First-principles data

Compound  Symmetry  System  Theory  Remark  Result  experiment
HfYC4  Pmmm, No. 47  (001)-plane biaxial strain: +1%  GGA-PBE  -  electronic density of states near the Fermi level (within about 0.2 eV) 0.206 states/eV per atom  -
Ga2Pt2Y  I4/mmm, No. 139  (110)-plane biaxial strain: -3%  GGA-PBE  -  electronic density of states near the Fermi level (within about 0.2 eV) 0.483 states/eV per atom; mean biaxial stress (tension positive) -2.200 GPa  -
AlInSb2  Amm2, No. 38  +4.5% shear deformation between [100] and [010]  r²SCAN+D4  -  electronic density of states near the Fermi level (within about 0.2 eV) 0.421 states/eV per atom  -
Ca3Ba  Fm-3m, No. 225  -  GGA-PBE  doubtful  electronic density of states near the Fermi level (within about 0.2 eV) 1.497 states/eV per atom; mean magnitude of the group velocity on the Fermi surface 2.086 10⁵ m/s  -
WC-type MoN  P-6m2, No. 187  -  LDA  -  electronic density of states near the Fermi level (within about 0.2 eV) 0.534 states/eV per atom; mean magnitude of the group velocity on the Fermi surface 6.376 10⁵ m/s  -
Ru2W  P-3m1, No. 164  -  r²SCAN  -  electronic density of states near the Fermi level (within about 0.2 eV) 0.875 states/eV per atom; mean magnitude of the group velocity on the Fermi surface 3.989 10⁵ m/s; G_VRH 99.42 GPa; polycrystalline Young's modulus (Hill) 269.3 GPa; elastic constant C11 535.8 GPa; elastic constant C12 265.9 GPa  -
AuGaS2  P-3m1  -  r²SCAN+SOC  -  electronic density of states near the Fermi level (within about 0.2 eV) 0.230 states/eV per atom; mean magnitude of the group velocity on the Fermi surface 3.549 10⁵ m/s  -
SnNiCuAu  Pmn21, No. 31  -  GGA-PBEsol  -  electronic density of states near the Fermi level (within about 0.2 eV) 0.464 states/eV per atom  -
Ta2AsP  Imm2  -2.25% biaxial strain in the (001) plane  GGA-PBE  -  electronic density of states near the Fermi level (within about 0.2 eV) 0.138 states/eV per atom; energy difference ΔE with respect to the unstrained lattice 19.42 meV atom⁻¹; mean biaxial stress (tension positive) -8.278 GPa  -
Au2B3  P63/mmc  -  MS2  doubtful  electronic density of states near the Fermi level (within about 0.2 eV) 0.306 states/eV per atom  -
PtCo  Pm-3m, No. 221  -  GGA-PBEsol  -  electronic density of states near the Fermi level (within about 0.2 eV) 1.706 states/eV per atom; mean magnitude of the group velocity on the Fermi surface 2.393 10⁵ m/s; spin polarization P close to the Fermi level -82.19 %; maximum local spin moment 1.897 μB  PtCo (P4/mmm): ordered moment = 1.7 μB (for Co, on a powder)
NiLiOS  R3m, No. 160  at 4 GPa  GGA-PBEsol  -  electronic density of states near the Fermi level (within about 0.2 eV) 0.551 states/eV per atom; mean magnitude of the group velocity on the Fermi surface 2.844 10⁵ m/s  -
NbTiO4  P4/mmm  +1.6% uniaxial strain along [001]  GGA-PBEsol  -  electronic density of states near the Fermi level (within about 0.2 eV) 0.638 states/eV per atom; spin polarization P close to the Fermi level 92.11 %; maximum local spin moment 0.378 μB; energy difference ΔE with respect to the unstrained lattice 3.932 meV atom⁻¹; uniaxial stress (tension positive) 8.131 GPa  -
rhombohedral Sb  -  +6.75% shear deformation between [0001] and [1-100]  r²SCAN  doubtful: the k-mesh, or the interpolation on it, may be too coarse  electronic density of states near the Fermi level (within about 0.2 eV) 0.077 states/eV per atom  -
LuLaTe6  -  sheet  vdW-DF-C09  doubtful  electronic density of states near the Fermi level (within about 0.2 eV) 0.271 states/eV per atom  -
Nb2AsP  Imm2, No. 44  +1% strain applied along the [100] axis  GGA-PBE  doubtful  electronic density of states near the Fermi level (within about 0.2 eV) 0.182 states/eV per atom  -
Al3Ti  I4/mmm, No. 139  same cell size and shape as ZrAl3  GGA-PBEsol  -  electronic density of states near the Fermi level (within about 0.2 eV) 0.382 states/eV per atom  -
VSe2  -  sheet  GGA-PBEsol  -  electronic density of states near the Fermi level (within about 0.2 eV) 0.535 states/eV per atom; spin polarization P close to the Fermi level -10.92 %; maximum local spin moment 0.639 μB  -
Hf2Zr3CN4  R-3m  -1% biaxial strain in the (0001) plane  r²SCAN  -  electronic density of states near the Fermi level (within about 0.2 eV) 0.307 states/eV per atom; energy difference ΔE with respect to the unstrained lattice 3.777 meV atom⁻¹; mean biaxial stress (tension positive) -4.975 GPa  -
CuMgO2  I41/amd, No. 141  -  GGA-PBEsol  -  electronic density of states near the Fermi level (within about 0.2 eV) 0.387 states/eV per atom; energy per atom referenced to the P21/m structure -22.21 meV atom⁻¹  -
CrTiHf2N4  P2/m, No. 10  (100)-plane biaxial strain: +3%  GGA-PBEsol  -  electronic density of states near the Fermi level (within about 0.2 eV) 0.490 states/eV per atom; spin polarization P close to the Fermi level 2.57 %; maximum local spin moment 1.701 μB  -
MoTe2  -  sheet, +6% biaxial strain in its plane  revPBE  -  electronic density of states near the Fermi level (within about 0.2 eV) 0.408 states/eV per atom  -
BiNaH6  R-3, No. 148  (0001)-plane biaxial strain: +1.5%  GGA-PBE  doubtful  electronic density of states near the Fermi level (within about 0.2 eV) 0.060 states/eV per atom  -
SnAuNa2  F-43m, No. 216  -  r²SCAN  -  electronic density of states near the Fermi level (within about 0.2 eV) 0.348 states/eV per atom; mean magnitude of the group velocity on the Fermi surface 7.636 10⁵ m/s  -
gamma-Ni  -  -  GGA-PBEsol  -  electronic density of states near the Fermi level (within about 0.2 eV) 1.643 states/eV per atom; mean magnitude of the group velocity on the Fermi surface 2.885 10⁵ m/s; spin polarization P close to the Fermi level -79.76 %; G_VRH 107.5 GPa; polycrystalline Young's modulus (Hill) 278.5 GPa; elastic constant C11 315.4 GPa  shear modulus = 79.3 GPa (cold drawn), Young's modulus = 210 GPa (fcc), C11 = 247 GPa (fcc, 300 K)
CoFeMn2  Immm, No. 71  (001)-plane biaxial strain: +2.4%  r²SCAN  -  electronic density of states near the Fermi level (within about 0.2 eV) 0.645 states/eV per atom; mean magnitude of the group velocity on the Fermi surface 3.410 10⁵ m/s; spin polarization P close to the Fermi level -46.81 %; maximum local spin moment 3.347 μB  -
KLaBi  I4/mmm  -  LAK  -  electronic density of states near the Fermi level (within about 0.2 eV) 0.461 states/eV per atom  -
MoZrCN  P3m1, No. 156  +1.5% strain applied along the [0001] axis  GGA-PBEsol  -  electronic density of states near the Fermi level (within about 0.2 eV) 0.665 states/eV per atom; mean magnitude of the group velocity on the Fermi surface 3.315 10⁵ m/s; energy difference ΔE with respect to the unstrained lattice 2.560 meV atom⁻¹; uniaxial stress (tension positive) 5.270 GPa  -
Ge2InGaTe5  P3m1, No. 156  ε_biax = +2% in the (0001) plane, all other strains zero  LDA  doubtful: the k-mesh, or the interpolation on it, may be too coarse  electronic density of states near the Fermi level (within about 0.2 eV) 0.332 states/eV per atom  -
Pd5Ba  P6/mmm, No. 191  -  optB88-vdW  -  electronic density of states near the Fermi level (within about 0.2 eV) 0.876 states/eV per atom  -
Pb2SrIrO6  Fm-3m  -  GGA-PBE  -  electronic density of states near the Fermi level (within about 0.2 eV) 0.590 states/eV per atom  -
ZrWS4  P-6m2, No. 187  ε_biax = +3% in the (0001) plane, all other strains zero  PBE+D3(BJ)  doubtful: the k-mesh, or the interpolation on it, may be too coarse  electronic density of states near the Fermi level (within about 0.2 eV) 0.197 states/eV per atom  -